Computed values

Compound	Space group	Case	Functional	Remark	Result	experimental value
AuTi2 (0 0 1) surface	No. 139	16.7 Å film	r²SCAN+rVV10	doubtful: it includes the strain energy of another functional's geometry	surface energy 3.15 J/m2	-
SSe9Sn3Ti2	No. 1	-	LDA	-	density of states within about 0.4 eV of the Fermi level 0.404 states/eV per atom	-
BaHgS4Sn	No. 40	Ga dopant on a Sn site (GaSn), 1 in 4	HSE06	-	calculated widest gap near the Fermi level 2.747 eV; calculated gap between filled and empty levels 0.000 eV	undoped BaHgS4Sn (Ama2): band gap = 2.77 eV (powder)
Ga3Ir2NiTi3 (10-10) surface	No. 189	12.3 Å film	PBEsol	-	surface energy 2.58 J/m2	-
Bi2Ca5O2	No. 123	-	MS0	-	formation energy -1.85 eV/atom	-
AsCa2NZn	No. 123	Sb dopant on an As site (SbAs), 1 in 6	r2SCAN	-	substitution energy 0.44 eV	-
MgO8Pt3	No. 166	neutral interstitial Cu (Cu_i), 48-atom cell, from the pure elements	r²SCAN+D3(BJ)-ATM	-	formation energy -1.89 eV	-
AgAuCl6Fr2 (1 0 0) surface	No. 139	14.5 Å film	SCAN+rVV10	-	ionization energy 6.49 eV	-
CNTa4	No. 12	-	WC	-	density of states within about 0.4 eV of the Fermi level 0.367 states/eV per atom	-
MgH2OCl2	Pnma	(100) surface, 13.2 Å film	HSE06	-	electron affinity 1.98 eV	-
MgNi5	-	(010) film, about 11 Å thick	LDA	-	calculated band gap 0.00 eV	-
Ir6MoRh	No. 187	neutral Rh-on-Ir antisite (RhIr) (site 2 of 2), 24-atom cell, from the pure elements	HSE06	doubtful: it includes the strain energy of another functional's geometry	formation energy 0.00 eV	-
Cd3HgMgTe5 (0 1 0) surface	No. 8	6.9 Å film	PBEsol	-	surface energy 0.29 J/m2	-
LiBa5Nb4O15	R-3m	W substituting for Nb (3-fold site), 1 in 4	PBEsol	-	substitution energy 1.99 eV	-
La2PdRh2	-	(100) thin film, about 9 Å thick (on the ordered crystal's own axes), with Pr for the outermost La	PBEsol	-	work function 3.42 eV	-
Ba2O3Zn	No. 15	Y dopant on a Ba site (YBa) (site 1 of 2), 1 in 8	vdW-DF2	doubtful: it includes the strain energy of another functional's geometry	substitution energy 0.47 eV	-
HfSe10Zr4	No. 12	-	r²SCAN+D3(BJ)	-	calculated band gap 0.62 eV	-
Au3Pd12Sb	No. 123	neutral Au-on-Pd antisite (AuPd) (site 5 of 5), 32-atom cell, from the pure elements	PBEsol	-	formation energy 0.18 eV	-
Co4Cu	No. 87	-	PBEsol	without LO-TO splitting	highest zone-center phonon frequency 274 cm-1	-
N2SeZr2 (10-11) surface	No. 194	12.2 Å film	HISS	doubtful: it includes the strain energy of another functional's geometry	surface energy 1.86 J/m2	-
Ag5PZn	No. 123	-	PET-OMat-S (machine-learned potential)	-	volume 18.0 Å³/atom	-
CdSeTe4Zn4 (1 0 0) surface	No. 44	6.4 Å film	rev-vdW-DF2	-	ionization energy 5.36 eV	-
PtS4Se2Sn2	No. 8	2D form, 2 layers	rev-vdW-DF2	doubtful	electron affinity 5.32 eV	-
Au4CaSc	-	(110) thin film, about 10 Å thick	HSE06	-	work function 3.58 eV	-